Simulation summary

Crystal; Symmetry; System; measured; Functional; Result
HfAlC2; P4/mmm, tetragonal; -; -; r2SCAN meta-GGA; "lattice constant a 3.200 Å; lattice constant c 4.460 Å; density 8.342 g/cm³; mean distance to the nearest neighbour 2.230 Å"
Ag2HgGeSe3Te; Cm; -; -; r2SCAN meta-GGA; "lattice constant a 8.616 Å; lattice constant b 8.451 Å; lattice constant c 7.423 Å; density 6.362 g/cm³; mean distance to the nearest neighbour 2.519 Å; β of the conventional cell 124.5 °"
SnGeSeTe; R3m, rhombohedral; -3% biaxial strain parallel to (0001); -; r2SCAN meta-GGA; "lattice constant a 4.079 Å; lattice constant c 23.33 Å; density 5.897 g/cm³; mean distance to the nearest neighbour 2.783 Å; shortest distance from Sn to its first shell of neighbours 2.781 Å; longest distance from Sn to its first shell of neighbours 2.781 Å"
Fr2Tl3InCl6; Amm2, orthorhombic; -; -; r2SCAN meta-GGA; "lattice constant a 6.569 Å; lattice constant b 6.706 Å; lattice constant c 20.61 Å; density 5.072 g/cm³; mean distance to the nearest neighbour 3.061 Å"
Zr3S5Te; P3m1, trigonal; -; -; r2SCAN+D3(BJ); "lattice constant a 3.715 Å; lattice constant c 18.08 Å; density 4.314 g/cm³; mean distance to the nearest neighbour 2.599 Å; shortest distance from S to its first shell of neighbours 2.529 Å; longest distance from S to its first shell of neighbours 2.578 Å"
Mg2Zn2S3Se; Pm, monoclinic; uniaxial strain ε = -1.6% along [010]; -; r2SCAN meta-GGA; "lattice constant a 6.473 Å; lattice constant b 3.897 Å; lattice constant c 6.911 Å; density 3.377 g/cm³; mean distance to the nearest neighbour 2.375 Å; shortest distance from Se to its first shell of neighbours 2.436 Å"
BaMgAsF; P4/nmm, tetragonal; -; a = 4.386, c = 9.592 Å (LaOAgS-type (1111) tetragonal, 293 K, powder XRD); r2SCAN meta-GGA; "lattice constant a 4.397 Å; lattice constant c 9.605 Å; density 4.569 g/cm³; mean distance to the nearest neighbour 2.666 Å"
In2GaAlSe4; C2, monoclinic; +1.5% biaxial strain parallel to (001); -; r2SCAN meta-GGA; "lattice constant a 10.05 Å; lattice constant b 8.793 Å; lattice constant c 7.200 Å; density 4.677 g/cm³; mean distance to the nearest neighbour 2.601 Å; shortest distance from Ga to its first shell of neighbours 2.427 Å"
RhCo4; I4/m; -; -; r2SCAN meta-GGA; "lattice constant a 5.713 Å; lattice constant c 3.568 Å; density 9.657 g/cm³; mean distance to the nearest neighbour 2.508 Å; mean distance from Rh to its 12 nearest neighbours 2.554 Å"
AgIn; I4_1/amd, tetragonal; -; -; GGA-PBEsol; "lattice constant a 4.262 Å; lattice constant c 8.721 Å; density 9.337 g/cm³; mean distance to the nearest neighbour 3.014 Å"
hexagonal diamond Sn; P63/mmc; -1% biaxial strain in the (0001) plane; unstrained Sn (A5, I41/amd): density 7.3 g/cm³ (298 K); r2SCAN meta-GGA; "lattice constant a 4.584 Å; lattice constant c 7.659 Å; density 5.658 g/cm³; mean distance to the nearest neighbour 2.822 Å; shortest distance from Sn to its first shell of neighbours 2.822 Å; longest distance from Sn to its first shell of neighbours 2.849 Å"
CaPdCu; Imma; -; -; r2SCAN meta-GGA; "lattice constant a 5.101 Å; lattice constant b 5.570 Å; lattice constant c 7.471 Å; density 6.573 g/cm³; mean distance to the nearest neighbour 2.751 Å"
ordered In0.75Ga0.25Sb; I-42m, tetragonal; -; -; r2SCAN meta-GGA; "lattice constant a 6.451 Å; lattice constant c 12.89 Å; density 5.580 g/cm³; mean distance to the nearest neighbour 2.734 Å"
Mg3N2; P6_3/mmc, hexagonal; -; Mg3N2 (Ia-3): density 2.71 g/cm³ (specific gravity); r2SCAN meta-GGA; "lattice constant a 3.458 Å; lattice constant c 12.08 Å; density 2.679 g/cm³; mean distance to the nearest neighbour 2.066 Å"
Mo2WSe6; Cm, monoclinic; at 1.5 GPa; -; HSE06+D3; "lattice constant a 5.632 Å; lattice constant b 9.755 Å; lattice constant c 6.630 Å; density 8.075 g/cm³; mean distance to the nearest neighbour 2.503 Å; shortest distance from Se to its first shell of neighbours 2.502 Å"
hcp Ar; -; at 4 GPa; "Ar (solid, Fm-3m) at ambient pressure: density 1636 kg/m³, or 1.636 g/cm³ (solid); Ar (β (hcp, Mg type), P63/mmc) at ambient pressure: a = 3.76, c = 6.141 Å"; HSE06+D3; "lattice constant a 3.378 Å; lattice constant c 5.515 Å; density 2.435 g/cm³; mean distance to the nearest neighbour 3.377 Å; shortest distance from Ar to its first shell of neighbours 3.377 Å; longest distance from Ar to its first shell of neighbours 3.378 Å"
Rb2LiAgThO4; Cm, monoclinic; -; -; HSE06 hybrid DFT; "lattice constant a 13.21 Å; lattice constant b 3.698 Å; lattice constant c 7.971 Å; density 6.000 g/cm³; mean distance to the nearest neighbour 2.233 Å; β of the conventional cell 124.2 °"
Bi4As2Se3; P-3m1, trigonal; uniaxial strain ε = -2% along [1-100]; -; HSE06+D3; "lattice constant a 4.098 Å; lattice constant c 16.91 Å; density 8.151 g/cm³; mean distance to the nearest neighbour 2.850 Å; shortest distance from Se to its first shell of neighbours 2.807 Å; longest distance from Se to its first shell of neighbours 3.073 Å"
Hg7Se6Te; R3m; at 0.5 GPa; -; r2SCAN meta-GGA; "lattice constant a 4.398 Å; lattice constant c 75.42 Å; density 7.910 g/cm³; mean distance to the nearest neighbour 2.676 Å; shortest distance from Hg to its first shell of neighbours 2.641 Å; longest distance from Hg to its first shell of neighbours 2.829 Å"
BeIn2SnAs2P2; C2; at 3 GPa; -; HSE06 hybrid DFT; "lattice constant a 12.77 Å; lattice constant b 5.650 Å; lattice constant c 5.647 Å; density 5.163 g/cm³; mean distance to the nearest neighbour 2.321 Å; shortest distance from As to its first shell of neighbours 2.264 Å"
AgPb2Br5; C2/c, monoclinic; at 2 GPa; AgPb2Br5 (C2/c): a = 16.697, b = 7.053, c = 7.982 Å (crystal structure determination, on the paper's own axes); r2SCAN meta-GGA; "lattice constant a 16.44 Å; lattice constant b 6.935 Å; lattice constant c 7.953 Å; density 6.793 g/cm³; mean distance to the nearest neighbour 2.875 Å; shortest distance from Pb to its first shell of neighbours 2.953 Å"
Mg2RuH6; Fm-3m, cubic; -; -; r2SCAN meta-GGA; "lattice constant a 6.606 Å; density 3.587 g/cm³; mean distance to the nearest neighbour 1.816 Å"
La2Ir; P-3m1, trigonal; -; -; r2SCAN meta-GGA; "lattice constant a 4.249 Å; lattice constant c 6.819 Å; density 7.321 g/cm³; mean distance to the nearest neighbour 2.869 Å"
Cu2ZnSiSe2Te2; Fmm2, orthorhombic; -; -; HSE06 hybrid DFT; "lattice constant a 8.101 Å; lattice constant b 8.263 Å; lattice constant c 11.55 Å; density 5.444 g/cm³; mean distance to the nearest neighbour 2.431 Å"